Relaxed structures from a DFT study of interstitial Cr in CaF2 (Fm-3m)

They can include metastable forms and reference structures, such as a clean host or a free molecule. Learned potentials proposed many of the starting structures, and made any amorphous part.

A periodic cell (Ca39CrF78, charge -4, atomic moments summing to 3.7 μB), relaxed in r2SCAN:
118
Lattice="-8.1575 5.4383 8.1575 -8.1575 -8.1575 5.4383 8.1575 5.4383 8.1575" pbc="T T T"
F -1.431 -1.368 1.271
Ca -2.733 -0.037 2.654
F 0.497 -0.032 3.23
F -1.576 -1.406 4.039
F -1.567 1.386 4.032
F -4.102 -4.075 4.14
F -4.148 -1.359 4.086
F -4.133 1.344 4.07
Ca -5.43 -5.419 5.419
Ca -5.454 -0.002 5.43
Ca -0.231 -0.009 5.404
Ca -2.719 2.755 5.418
Ca 2.795 2.888 5.439
Ca -2.745 -2.754 5.453
F 0.597 2.11 5.469
F -6.842 -6.716 6.638
F -6.768 4.092 6.694
F -6.796 -4.084 6.813
F -4.094 -4.086 6.814
F -1.569 -1.361 6.826
F -6.805 -1.34 6.802
F -4.141 -1.345 6.794
F -6.715 1.364 6.76
F -4.1 1.364 6.77
F -1.541 1.383 6.797
F -4.076 4.098 6.753
F -1.346 4.066 6.782
F 1.352 4.231 6.796
F 4.124 4.322 6.847
F 0.63 0.095 7.51
F 2.7 2.142 7.56
Ca 0.246 2.472 7.91
Ca -5.455 -2.701 8.125
Ca -5.439 2.694 8.11
Ca -2.667 5.411 8.13
Ca -8.156 0.047 8.224
Ca -2.724 0.044 8.184
Ca 2.704 5.44 8.166
Ca -8.085 -5.598 8.321
F -6.87 4.032 9.245
F -4.049 4.051 9.396
F -9.523 -4.059 9.482
F -6.781 -3.993 9.462
F -4.058 -3.94 9.461
F -9.492 -1.36 9.53
F -6.782 -1.34 9.522
F -4.076 -1.317 9.507
F -1.344 -1.333 9.497
F -6.744 1.367 9.496
F -4.067 1.384 9.514
F -1.353 1.39 9.519
F -1.357 4.077 9.506
F 1.337 4.056 9.498
F 4.035 4.092 9.526
F -9.419 1.417 9.616
F 1.365 1.364 9.688
Ca -5.512 5.432 10.512
Ca -2.683 -2.715 10.844
Ca -10.825 0.047 10.849
Ca 0 0.013 10.832
Ca -0.007 5.392 10.829
Ca -8.157 -2.749 10.86
Ca -5.435 0.009 10.857
Ca -2.728 2.802 10.9
Ca 2.694 2.752 10.877
Ca -8.05 2.902 11.003
F -5.799 3.436 11.565
F -12.218 -1.351 12.218
F -9.513 -1.375 12.216
F -6.799 -1.367 12.239
F -4.064 -1.283 12.225
F -1.355 -1.32 12.207
F -6.889 1.155 12.17
F -4.015 1.32 12.198
F -1.337 1.371 12.233
F 1.349 4.075 12.249
F -1.249 6.822 12.154
F 1.36 6.783 12.218
F -9.555 1.346 12.274
F 1.353 1.359 12.291
F -1.266 4.07 12.26
Cr -5.154 5.203 13.295
Ca 0.006 8.237 13.524
Ca -0.058 -2.719 13.56
Ca -8.219 -0.011 13.602
Ca -2.677 0.002 13.597
Ca -5.508 2.389 13.565
Ca 0.009 2.681 13.636
F -7.634 3.277 13.642
Ca -2.438 5.564 13.707
F -3.143 7.73 13.831
F -12.192 -1.341 14.843
F -9.532 -1.374 14.944
F -4.089 -1.362 14.944
F -1.37 -1.356 14.931
F -1.317 9.588 14.893
F -6.81 -1.395 14.958
F -6.823 1.201 15.009
F -9.561 1.327 14.972
F -4.05 1.262 14.958
F -1.337 1.321 14.982
F -1.256 4.033 14.986
F -1.031 6.909 15.011
F -3.115 5.741 15.884
Ca -8.103 2.873 16.117
Ca -2.817 8.044 16.185
Ca -5.436 -0.026 16.34
Ca -2.748 2.791 16.251
Ca -10.932 -0.037 16.415
Ca -5.341 5.467 16.461
F -9.465 1.437 17.595
F -6.773 1.383 17.616
F -4.068 1.359 17.65
F -6.778 4.036 17.703
F -4.029 4.035 17.757
F -4.049 6.872 17.908
Ca -5.433 2.725 19.005
F -6.796 4.083 20.349

A periodic cell (Ca20CrF40, charge -4, atomic moments summing to 3.6 μB), relaxed in r2SCAN with forces of up to 0.12 eV/Å left:
61
Lattice="-2.7192 5.4383 8.1575 8.1575 5.4383 2.7192 -8.1575 5.4383 -2.7192" pbc="T T T"
F -4.341 4.14 -1.385
Ca -5.793 5.612 -0.137
Ca -2.926 8.133 -0.003
Ca -0.132 10.744 -0.036
Cr -0.816 2.856 0.413
F -4.484 4.153 1.331
F 3.791 6.664 1.344
F -4.243 6.771 1.331
F -1.538 6.787 1.259
F 1.219 9.351 1.345
F -4.257 9.477 1.331
F -1.555 9.463 1.269
F 1.192 6.835 1.378
F -6.948 6.661 1.682
F 0.109 4.455 1.826
F 0.179 11.552 2.068
F 2.025 2.684 2.206
Ca 2.335 5.16 2.563
Ca -2.822 5.301 2.608
Ca -2.819 10.962 2.628
Ca -5.588 8.136 2.747
Ca -0.155 8.136 2.705
Ca 4.744 8.108 2.73
Ca -0.103 2.624 3.158
F -1.539 6.757 3.832
F -1.54 9.487 3.836
F 3.658 6.64 4.047
F -4.228 6.769 3.968
F -4.246 9.509 3.969
F -4.188 12.234 4.027
F 1.098 6.752 4.075
F -9.627 9.372 4.072
F 1.121 9.477 4.071
F -1.498 4.106 4.163
F -6.914 9.504 4.155
F -1.524 12.142 4.205
F 1.175 4.128 4.332
Ca -2.84 8.143 5.298
Ca 2.504 8.121 5.396
F -8.929 11.538 5.356
Ca -2.862 13.596 5.388
Ca -5.468 10.783 5.467
Ca -0.337 5.635 5.628
Ca -0.319 10.62 5.614
F -2.671 10.305 5.936
F -2.658 6.013 5.986
F -0.662 8.142 5.982
F 3.985 9.491 6.75
F -4.231 12.313 6.744
F 1.422 6.736 6.813
F 1.439 9.529 6.799
F -6.785 12.174 6.787
F -1.439 12.371 6.768
F 1.275 12.236 6.909
F -0.736 10.21 8.036
Ca -2.819 11.055 8.036
Ca -0.118 13.574 8.133
Ca 0.071 8.141 8.154
Ca 2.69 10.926 8.178
F 3.932 9.446 9.49
F 1.369 9.521 9.504

A periodic cell (Ca39CrF78, charge -4, atomic moments summing to 3.6 μB), relaxed in r2SCAN:
118
Lattice="-8.1575 5.4383 8.1575 -8.1575 -8.1575 5.4383 8.1575 5.4383 8.1575" pbc="T T T"
F -1.414 -1.418 1.369
F 0.302 0.625 2.111
Ca -2.687 0.071 2.673
F -3.869 -4.057 4.035
F -1.364 -1.361 4.073
F -4.05 -1.312 4.065
F -4.105 1.391 4.093
F -1.425 1.319 4.236
F 1.433 1.296 4.316
F -5.972 -3.276 5.32
Ca -5.252 -5.435 5.421
Ca -2.728 -2.684 5.415
Ca -5.408 0.01 5.439
Ca -0.012 -0.024 5.462
Ca 2.752 2.722 5.474
Ca -2.78 2.753 5.458
F -3.911 -4.049 6.812
F -4.094 -1.37 6.786
F -1.367 -1.364 6.798
F -6.78 -1.226 6.817
F -6.82 1.335 6.793
F -4.083 1.357 6.8
F -1.385 1.357 6.839
F 1.338 1.358 6.826
F -6.776 3.883 6.798
F -4.088 4.076 6.813
F -1.365 4.063 6.841
F 4.053 4.07 6.83
F 1.324 4.059 6.875
F -7.85 -3.579 7.33
F -6.001 -5.459 7.581
Ca -5.627 -2.949 7.96
Ca -8.178 -0.027 8.146
Ca -8.15 5.314 8.137
Ca -2.78 -0.039 8.16
Ca -5.425 2.703 8.16
Ca -0.014 2.693 8.226
Ca -2.731 5.407 8.171
Ca 2.666 5.359 8.209
Ca -8.111 -5.505 8.52
F 1.406 1.367 9.352
F -4.073 -4.066 9.541
F -9.523 -1.385 9.507
F -6.838 -1.416 9.496
F -4.143 -1.413 9.473
F -1.432 -1.36 9.455
F -9.519 1.341 9.506
F -6.834 1.274 9.507
F -4.115 1.33 9.502
F -1.454 1.345 9.48
F -6.774 3.868 9.522
F -4.07 4.045 9.53
F -1.373 4.092 9.525
F 1.333 4.087 9.546
F -9.541 -4.056 9.644
F 4.036 4.048 9.551
F -6.771 -4.053 9.738
Ca -5.61 5.612 10.684
Ca -5.483 -0.062 10.793
Ca -10.886 -0.028 10.833
Ca 0.012 0.011 10.808
Ca -8.167 -2.703 10.916
Ca -2.696 -2.684 10.885
Ca -8.169 2.727 10.876
Ca -2.693 2.708 10.916
Ca -0.011 5.458 10.862
Ca 2.551 2.544 11.066
F 2.184 -0.028 11.439
F 0.211 2.237 11.371
F -4.222 1.41 12.146
F -4.226 -1.453 12.174
F -12.041 -1.396 12.211
F -9.47 -1.358 12.248
F -6.815 1.336 12.217
F -9.462 1.354 12.232
F -6.831 4.074 12.207
F -4.142 4.127 12.194
F -1.437 4.196 12.217
F 1.399 4.342 12.208
F -4.072 6.816 12.248
F -1.365 6.829 12.244
F 1.326 6.893 12.249
F -6.817 -1.365 12.258
Ca -5.487 2.789 13.537
Ca 0.045 2.947 13.505
F -14.158 -2.131 13.562
Ca -8.166 0.014 13.601
Ca -3.211 -0.013 13.593
Ca -2.776 5.447 13.575
Ca -0.02 8.197 13.606
Cr -0.583 0.158 13.963
F -6.847 1.376 14.941
F -6.812 4.074 14.893
F -4.092 4.08 14.925
F -1.405 4.119 14.949
F -12.056 -1.394 14.983
F -4.274 -1.416 15.017
F -9.481 -1.344 14.957
F -6.839 -1.335 14.96
F -9.485 1.367 14.954
F -4.277 1.434 14.977
F -4.08 6.793 14.964
F -1.386 6.793 14.96
F -1.454 9.453 14.965
Ca -10.893 0.012 16.337
Ca -2.691 2.616 16.267
Ca -8.169 2.721 16.338
Ca -5.415 5.423 16.322
Ca -5.485 0.056 16.389
Ca -2.774 8.154 16.36
F -6.79 4.086 17.465
F -4.065 4.041 17.636
F -9.541 1.367 17.668
F -6.818 1.404 17.682
F -4.113 1.387 17.706
F -4.078 6.783 17.671
Ca -5.64 2.929 19.223
F -7.941 3.259 19.57

A periodic cell (Ca39CrF78, charge -3, atomic moments summing to 3.4 μB), relaxed in r2SCAN:
118
Lattice="-8.1575 5.4383 8.1575 -8.1575 -8.1575 5.4383 8.1575 5.4383 8.1575" pbc="T T T"
F -1.272 -1.255 1.375
Ca -2.717 -0.007 2.728
F -4.077 -1.394 4.076
F -1.359 -1.356 4.089
F -4.069 1.279 4.077
F -1.367 1.345 4.078
F 1.358 1.348 4.083
F -4.103 -4.093 4.287
Ca -5.467 -5.431 5.447
Ca -2.729 -2.718 5.413
Ca -5.42 -0.056 5.373
Ca -0.016 -0.005 5.413
Ca -2.729 2.708 5.458
Ca 2.889 2.515 5.66
F -6.694 1.4 6.74
F -6.808 -6.799 6.794
F -6.788 -4.087 6.826
F -6.695 -1.43 6.779
F -4.087 -1.38 6.81
F -1.43 -1.365 6.802
F -4.088 1.336 6.791
F -1.424 1.346 6.802
F 1.157 1.393 6.775
F -6.771 4.116 6.76
F -4.072 4.077 6.767
F -1.355 4.069 6.799
F 1.354 4.091 6.789
F 4.071 4.24 6.791
F -4.074 -4.072 6.87
Ca -2.747 -0.016 8.148
Ca -5.416 2.789 8.103
Ca -8.107 -5.45 8.189
Ca -5.414 -2.79 8.222
Ca -7.773 0.004 8.167
F 3.305 2.086 8.22
Ca -0.018 2.752 8.155
F -4.064 4.092 9.434
F -9.445 -4.179 9.542
F -1.436 -1.353 9.518
F -4.098 -1.346 9.534
F -1.435 1.349 9.501
F -4.098 1.361 9.494
F -6.785 4.087 9.486
F -1.375 4.095 9.487
F 1.358 4.078 9.496
F 4.033 4.291 9.539
F -6.752 -4.118 9.563
F -4.05 -4.097 9.564
F -6.717 -1.394 9.594
F -6.714 1.423 9.572
F 1.139 1.39 9.555
F -11.107 -2.182 10.349
F -11.099 2.18 10.35
Ca 2.907 2.507 10.689
Ca -2.73 2.691 10.826
Ca -5.489 5.44 10.843
Ca 0.059 5.404 10.841
Ca -8.173 -2.741 10.868
Ca -2.727 -2.711 10.872
Ca -0.022 0.009 10.915
Ca -8.178 2.72 10.888
Ca -10.887 -0.002 11
Ca -5.409 0.057 10.954
F -4.13 4.036 12.006
F -4.137 6.861 12.043
F -1.319 4.037 12.12
F -1.299 6.832 12.124
F -1.372 -1.351 12.25
F -6.777 -1.333 12.242
F -4.059 -1.296 12.246
F -1.365 1.367 12.24
F 1.383 4.048 12.202
F -6.819 4.081 12.215
F 1.368 6.774 12.22
F -9.423 -1.343 12.274
F -9.441 1.357 12.289
F -6.748 1.409 12.277
F -4.048 1.402 12.257
F 1.341 1.372 12.26
F -12.284 -1.355 12.408
Ca -2.782 5.444 13.166
Ca -10.876 -2.698 13.538
Ca -5.462 -2.706 13.583
Ca -8.104 0.039 13.6
Ca -2.712 0.022 13.614
Ca -0.002 2.75 13.594
Ca -0.001 8.151 13.61
Ca -5.269 2.944 13.799
F -4.878 5.428 14.192
F -2.984 3.594 14.414
F -2.986 7.294 14.421
F -9.5 -1.357 14.931
F -6.798 -1.356 14.945
F -4.094 1.247 14.939
F -7.001 4.043 14.934
F -1.321 9.562 14.941
F -12.225 -1.365 14.95
F -4.068 -1.328 14.957
F -1.34 -1.336 14.958
F -1.304 1.339 14.959
F -9.518 1.36 14.953
F -6.79 1.371 14.968
Cr -2.306 5.448 15.905
Ca -10.872 0.023 16.284
Ca -5.465 -0.006 16.308
Ca -8.179 2.689 16.33
Ca -5.732 5.441 16.322
Ca -2.741 2.503 16.397
F -4.845 3.367 16.409
Ca -2.742 8.384 16.398
F -4.119 1.126 17.687
F -6.822 1.335 17.677
F -9.525 1.359 17.68
F -7.016 4.054 17.716
F -4.845 5.467 18.392
Ca -5.258 2.91 18.836
F -6.803 4.096 20.39
Ca -8.114 2.735 21.708

A periodic cell (Ca39CrF78, charge -3, atomic moments summing to 3.4 μB), relaxed in r2SCAN:
118
Lattice="-8.1575 5.4383 8.1575 -8.1575 -8.1575 5.4383 8.1575 5.4383 8.1575" pbc="T T T"
F -1.405 -1.323 1.439
Ca -2.927 0.21 2.922
F -4.077 -4.158 4.108
F -4.024 -1.588 4.066
F -1.375 -1.354 4.141
F -1.201 1.325 4.097
F 1.392 1.357 4.123
F -3.561 0.791 5.202
Ca -5.448 -0.432 5.406
Ca -2.489 2.794 5.422
Ca -5.441 -5.461 5.47
Ca -2.658 -2.762 5.491
Ca -0.012 -0.034 5.503
Ca 2.715 2.72 5.471
Cr -5.426 2.317 5.846
F -6.797 -6.819 6.837
F -6.794 -4.121 6.819
F -4.088 -4.118 6.824
F 1.349 1.387 6.824
F 1.367 4.082 6.81
F 4.064 4.086 6.813
F -6.84 -1.498 6.865
F -4.037 -1.486 6.859
F -1.327 -1.401 6.86
F -1.32 1.362 6.869
F -1.263 4.109 6.882
Ca -8.158 -5.468 8.15
Ca -8.164 -0.005 8.116
Ca -2.716 -0.008 8.132
Ca -5.439 -2.765 8.213
Ca 0.01 2.758 8.239
Ca -2.684 5.422 8.168
Ca 2.713 5.416 8.158
Ca 8.119 5.422 8.164
Ca -5.444 2.722 8.535
F -9.294 -4.055 9.477
F -6.752 -4.093 9.549
F -4.128 -4.097 9.549
F -6.789 -1.365 9.511
F -4.089 -1.368 9.515
F -9.491 -1.329 9.519
F -1.387 -1.333 9.525
F -9.537 1.368 9.549
F 1.355 1.413 9.535
F -6.876 1.326 9.591
F -4.006 1.325 9.59
F -1.344 1.365 9.551
F -6.848 4.13 9.615
F -4.036 4.129 9.616
F -1.327 4.11 9.586
F 1.366 4.111 9.55
F 4.063 4.111 9.551
F -11.417 -3.256 10.625
Ca -8.162 -2.688 10.869
Ca -2.719 -2.691 10.872
Ca -10.879 -0.042 10.881
Ca -5.442 -0.009 10.88
Ca -0.005 -0.041 10.886
Ca 2.712 2.689 10.866
Ca -8.233 2.754 10.914
Ca -2.647 2.754 10.913
Ca -5.442 5.474 10.936
Ca 0.22 5.66 11.091
F 2.678 6.058 11.506
F -6.796 -1.349 12.183
F -4.087 -1.348 12.186
F -1.36 1.348 12.245
F -9.527 1.352 12.246
F -6.804 1.381 12.186
F -4.078 1.38 12.187
F 1.292 3.842 12.225
F -12.236 -1.363 12.333
F -9.51 -1.349 12.252
F -1.373 -1.349 12.256
F 1.351 1.277 12.267
F -6.807 4.093 12.258
F -4.074 4.095 12.256
F -1.354 4.081 12.3
F -4.119 6.795 12.282
F -1.526 6.764 12.252
F 0.793 6.195 13.402
Ca -8.179 0 13.594
Ca -2.705 -0.004 13.598
Ca -0.072 2.673 13.649
Ca -5.441 2.753 13.591
Ca -0.234 8.227 13.587
Ca -2.713 5.407 13.659
F -6.826 -1.375 14.77
F -4.06 -1.382 14.782
F -6.83 1.398 14.765
F -4.054 1.401 14.763
F -12.243 -1.381 14.993
F -9.517 -1.375 14.968
F -1.363 -1.378 14.969
F -9.511 1.328 14.969
F -1.373 1.325 14.969
F -1.401 4.033 15.011
F -6.795 4.083 14.966
F -4.092 4.085 14.967
F -4.082 6.825 14.981
F -1.419 6.804 15.032
F -1.464 9.546 15.044
Ca -5.443 0.012 16.047
Ca -10.879 -0.034 16.31
Ca -5.444 5.455 16.294
Ca -2.742 8.195 16.399
Ca -7.968 2.539 16.507
Ca -2.911 2.543 16.503
F -7.53 0.025 16.928
F -3.35 0.038 16.916
F -5.45 2.079 16.923
F -9.744 1.379 17.639
F -4.086 4.28 17.65
F -6.799 4.281 17.655
F -4.084 6.853 17.696
F -7.626 2.182 18.793
Ca -5.441 2.829 19.031
F -6.802 4.079 20.489

A periodic cell (Ca20CrF40, charge -3, atomic moments summing to 3.4 μB), relaxed in r2SCAN:
61
Lattice="-2.7192 5.4383 8.1575 8.1575 5.4383 2.7192 -8.1575 5.4383 -2.7192" pbc="T T T"
Ca -5.025 5.624 -0.112
Ca -2.604 2.71 -0.004
Ca -2.423 8.496 0.144
F -0.036 8.969 0.723
F -1.284 4.073 1.296
F -3.946 4.191 1.334
F -1.357 6.688 1.322
F 1.462 4.117 1.412
F 1.419 6.678 1.43
F 4.099 6.942 1.402
F -3.971 7.003 1.362
F -4.198 9.571 1.386
F -8.337 7.752 2.257
F 1.99 9.07 2.535
Ca 2.84 5.517 2.731
Ca -2.762 5.573 2.735
Ca 0.033 7.875 2.696
Ca -5.511 8.217 2.741
F -1.965 8.955 2.738
Ca -2.894 11.012 2.676
Ca 0.045 2.967 2.806
Cr 0.29 10.857 2.899
F 6.018 5.399 3.189
F -9.51 9.603 3.93
F -1.461 4.234 3.989
F -4.211 9.64 4.04
F 1.405 4.25 4.11
F -1.324 6.77 4.126
F -4.012 6.982 4.074
F 4.035 7.005 4.084
F -6.78 9.635 4.128
F 1.427 6.816 4.156
F 0.048 9.233 4.519
F -2.108 10.991 4.89
Ca -2.497 8.523 5.21
Ca 2.638 8.406 5.349
Ca -5.327 11.041 5.426
Ca -2.511 13.523 5.401
Ca 0.043 5.506 5.521
Ca 0.019 11.118 5.825
F -8.525 10.858 5.885
F -3.95 7.008 6.692
F -1.306 7.03 6.694
F 4.033 7.056 6.731
F -3.92 9.609 6.738
F 4.012 9.705 6.689
F 1.42 6.933 6.79
F -6.457 9.598 6.812
F -3.953 12.327 6.809
F -6.502 12.501 6.82
F 1.413 9.634 6.913
F -1.248 9.582 6.966
F 1.455 12.419 7.01
F -1.319 12.414 7.123
Ca -2.634 5.578 7.929
Ca -2.673 10.909 8.146
Ca 0.077 8.162 8.236
Ca 2.814 11.013 8.215
Ca -0.087 13.944 8.378
F 4.196 9.546 9.261
F 1.449 9.644 9.542

A periodic cell (Ca39CrF78, charge -3, atomic moments summing to 3.5 μB), relaxed in r2SCAN:
118
Lattice="-8.1575 5.4383 8.1575 -8.1575 -8.1575 5.4383 8.1575 5.4383 8.1575" pbc="T T T"
F -1.343 -1.297 1.328
Ca -2.717 -0.073 2.754
F -4.12 1.401 4.018
F -4.268 -4.136 4.07
F -4.185 -1.299 4.059
F -1.374 1.333 4.074
F 1.378 1.378 4.083
Ca -2.936 -2.72 5.415
Ca -5.46 0.05 5.417
Ca -2.768 2.708 5.406
Ca 2.777 2.699 5.402
Ca -5.446 -5.478 5.465
Ca 0.007 0.122 5.544
F -6.809 1.36 6.724
F -6.799 -6.802 6.829
F -6.857 -4.083 6.816
F -4.264 -4.097 6.819
F -6.811 -1.372 6.774
F -4.18 -1.28 6.787
F -4.108 1.367 6.763
F 1.478 1.366 6.805
F -1.473 1.454 6.767
F -1.351 4.024 6.785
F 1.359 3.984 6.784
F 4.076 4.039 6.815
F -6.783 4.077 6.788
F -4.074 4.059 6.791
F -2.161 -2.734 7.598
F -0.242 -0.45 7.762
Ca -8.158 -0.053 8.123
Ca -0.006 2.626 8.142
Ca -8.155 -5.46 8.166
Ca -5.418 -2.68 8.193
Ca -2.61 -0.145 8.159
Ca -5.409 2.672 8.173
Ca -2.744 5.401 8.156
Ca 2.74 5.376 8.156
F -9.508 1.31 9.307
F -6.796 1.288 9.299
F -6.77 4.134 9.429
F -9.526 -4.11 9.501
F -6.785 -4.097 9.507
F -4.069 -4.073 9.517
F -9.5 -1.384 9.503
F -6.811 -1.381 9.511
F -4.022 1.301 9.458
F 1.384 1.35 9.541
F -1.341 4.005 9.494
F 1.354 4.008 9.503
F -4.062 4.058 9.489
F 4.083 4.062 9.508
F -4.133 -1.339 9.582
F -1.349 1.35 9.553
F -1.436 -1.335 9.822
Ca -8.116 2.702 10.692
Ca -8.155 -2.772 10.833
Ca -2.718 2.671 10.824
Ca -2.789 -2.726 10.925
Ca 0.01 0.033 10.911
Ca 2.735 2.689 10.862
Ca -5.421 5.397 10.888
Ca -0.004 5.379 10.893
Ca -10.677 0.201 11.05
Ca -5.576 0.153 11.008
F -5.89 2.46 11.322
F -10.312 2.512 11.424
F -8.203 0.633 11.553
F -9.567 -1.571 12.176
F -6.754 -1.584 12.187
F -3.838 1.268 12.221
F -1.334 4.059 12.233
F 1.349 4.066 12.233
F -3.926 4.162 12.174
F -4.038 6.841 12.191
F -1.33 6.823 12.178
F 1.35 6.815 12.191
F -12.228 -1.369 12.263
F -4.091 -1.387 12.288
F -1.353 -1.364 12.346
F -1.301 1.357 12.268
F 1.328 1.365 12.262
Ca -8.17 -0.404 13.549
F -6.205 0.733 13.481
Ca -5.137 2.734 13.464
Ca -2.678 5.514 13.545
Ca -16.304 -2.711 13.595
Ca -2.704 -0.048 13.645
F -10.191 0.651 13.615
Ca 0 2.706 13.607
Ca 0.016 8.16 13.585
Cr -7.956 2.57 13.755
F -4.013 4.129 14.943
F -1.364 4.072 14.923
F -4.032 6.794 14.95
F -1.334 6.805 14.881
F -9.535 -1.543 14.992
F -6.761 -1.525 14.984
F -12.226 -1.373 14.965
F -4.073 -1.397 14.981
F -1.356 -1.369 15.009
F -4.018 1.36 14.996
F -1.363 1.359 14.979
F -1.358 9.513 15.003
F -8.175 0.911 15.406
Ca -10.709 0.221 16.108
Ca -5.536 0.055 16.197
Ca -2.72 2.753 16.346
Ca -5.436 5.395 16.342
Ca -2.711 8.134 16.339
Ca -8.216 2.844 16.63
F -6.748 1.375 17.716
F -4.087 1.371 17.659
F -4.017 4.108 17.707
F -4.082 6.777 17.659
F -9.53 1.332 17.838
F -6.713 4.11 17.827
Ca -5.371 2.737 19.059
F -6.8 4.072 20.434

A periodic cell (Ca20CrF40, charge -1, atomic moments summing to 4 μB), relaxed in r2SCAN:
61
Lattice="-2.7192 5.4383 8.1575 8.1575 5.4383 2.7192 -8.1575 5.4383 -2.7192" pbc="T T T"
Ca -8.15 5.601 -2.468
F -6.872 7.071 -1.271
Ca -2.483 8.573 -0.217
Ca -2.834 2.802 -0.052
Ca -5.421 5.668 -0.035
Ca 0.074 5.579 0.115
F -1.396 4.21 1.085
F -4.057 4.232 1.178
F -4.011 9.711 1.22
F 3.899 4.231 1.345
F -6.81 7.022 1.301
F 1.399 7.004 1.306
F -4.023 7.07 1.262
F -1.329 7.109 1.26
F -1.369 1.663 1.385
F 1.317 4.258 1.471
F 1.367 9.691 1.518
F -1.303 9.684 1.577
F 6.035 5.549 2.102
Ca -2.672 5.617 2.32
Ca -5.408 8.296 2.583
Ca -2.76 11.058 2.561
Ca 2.705 5.666 2.712
Ca 0.127 8.258 2.701
F -8.85 8.96 2.754
Ca -0.183 3.112 2.894
F -0.585 5.525 3.272
F -4.702 5.418 3.437
F -2.621 3.682 3.575
F -3.903 9.488 3.849
F -6.797 7.088 4.021
F -6.563 9.679 4.01
F -1.329 12.11 4
F -4.113 12.189 4.041
F 1.533 4.266 4.077
F 4.035 7.015 4.097
F 1.451 7.093 4.15
F 1.514 9.725 4.116
F -1.099 9.404 4.248
F -8.743 10.994 4.828
Cr -2.923 5.337 5.209
Ca 0.257 5.605 5.426
Ca -2.714 8.507 5.398
Ca -5.542 11.029 5.45
Ca 0.158 11.04 5.351
Ca -2.663 13.245 5.463
Ca 2.886 8.528 5.595
F -4.312 9.383 6.585
F -6.902 9.717 6.72
F 1.417 7.092 6.795
F 1.134 9.656 6.826
F -4.065 12.083 6.823
F -1.258 12.057 6.811
F -6.714 12.452 6.824
F -1.547 9.346 7.032
F -2.672 14.399 7.44
Ca -0.189 14.007 7.924
F 3.591 9.111 8.238
Ca 2.34 11.054 8.161
Ca -0.009 8.223 8.268
F 1.221 12.532 9.428

A periodic cell (Ca39CrF78, charge +1, atomic moments summing to 4.3 μB), relaxed in r2SCAN:
118
Lattice="-8.1575 5.4383 8.1575 -8.1575 -8.1575 5.4383 8.1575 5.4383 8.1575" pbc="T T T"
F -1.351 -1.371 1.346
Ca -2.721 -0.002 2.561
F -4.086 -4.094 4.073
F -4.071 -1.346 4.094
F -1.372 -1.348 4.091
F -4.067 1.347 4.087
F -1.373 1.348 4.09
F 1.377 1.367 4.069
Ca -5.453 -5.452 5.44
Ca -2.719 -2.874 5.441
Ca -5.599 -0.001 5.436
Cr -2.721 0.01 5.446
Ca 0.16 -0.002 5.437
Ca 2.738 2.734 5.438
Ca -2.72 2.883 5.434
F -6.801 -6.802 6.801
F -6.796 -4.078 6.796
F -4.088 -4.091 6.812
F -6.815 -1.369 6.806
F -4.067 -1.345 6.789
F -1.369 -1.344 6.789
F -6.814 1.369 6.805
F -4.068 1.352 6.783
F -1.369 1.351 6.786
F 1.378 1.367 6.808
F -6.796 4.076 6.793
F -4.087 4.1 6.802
F -1.351 4.098 6.803
F 1.357 4.075 6.79
F 4.079 4.077 6.807
Ca -8.148 -5.43 8.145
Ca -5.447 -2.727 8.17
Ca -8.177 -0.001 8.172
Ca -5.447 2.732 8.165
Ca 0.01 2.73 8.165
Ca -2.718 0.001 8.32
F -9.507 -4.061 9.503
F -6.798 -4.08 9.516
F -4.077 -4.073 9.519
F -9.519 -1.367 9.518
F -6.794 -1.355 9.514
F -4.088 -1.365 9.537
F -1.351 -1.365 9.537
F -9.519 1.358 9.521
F -6.798 1.36 9.516
F -4.088 1.371 9.531
F -1.349 1.371 9.535
F 1.361 1.359 9.515
F -6.798 4.078 9.516
F -4.076 4.081 9.511
F -1.361 4.08 9.508
F 1.359 4.079 9.518
F 4.069 4.068 9.5
Ca -8.141 -2.703 10.875
Ca -2.72 -2.735 10.896
Ca -10.877 -0.017 10.862
Ca -5.455 0.003 10.893
Ca 0.017 0.002 10.893
Ca -8.15 2.708 10.868
Ca -2.719 2.743 10.89
Ca 2.711 2.709 10.868
Ca -5.419 5.439 10.86
Ca -0.02 5.441 10.86
F -12.237 -1.358 12.236
F -9.516 -1.358 12.235
F -6.799 -1.359 12.237
F -4.08 -1.361 12.236
F -1.36 -1.359 12.239
F -9.509 1.343 12.232
F -6.801 1.362 12.24
F -4.077 1.359 12.231
F -1.361 1.36 12.229
F 1.363 1.363 12.242
F -6.78 4.069 12.226
F -4.079 4.082 12.237
F -1.359 4.083 12.236
F 1.342 4.072 12.223
F -4.082 6.797 12.239
F -1.358 6.798 12.24
F 1.341 6.808 12.228
Ca -10.877 -2.7 13.61
Ca -5.455 -2.721 13.58
Ca -8.142 -0.015 13.598
Ca -2.72 0.014 13.579
Ca -5.418 2.703 13.594
Ca -0.019 2.704 13.594
Ca -2.719 5.438 13.595
Ca -0.02 8.173 13.597
F -4.09 -1.354 14.938
F -1.35 -1.355 14.938
F -1.354 4.079 14.95
F -12.235 -1.351 14.954
F -9.519 -1.351 14.957
F -6.796 -1.363 14.957
F -9.507 1.344 14.965
F -6.798 1.36 14.956
F -4.076 1.355 14.954
F -1.362 1.353 14.954
F -6.781 4.068 14.962
F -4.08 4.079 14.952
F -4.08 6.793 14.953
F -1.359 6.794 14.956
F -1.361 9.515 14.962
Ca -10.877 -0.013 16.339
Ca -5.448 0.01 16.303
Ca -8.149 2.711 16.327
Ca -2.718 2.734 16.29
Ca -5.418 5.436 16.331
Ca -2.72 8.134 16.301
F -9.521 1.366 17.676
F -6.799 1.36 17.673
F -4.09 1.377 17.664
F -6.801 4.083 17.673
F -4.076 4.071 17.671
F -4.078 6.798 17.68
Ca -5.455 2.736 19.032
F -6.798 4.079 20.393
Ca -8.142 2.717 21.737
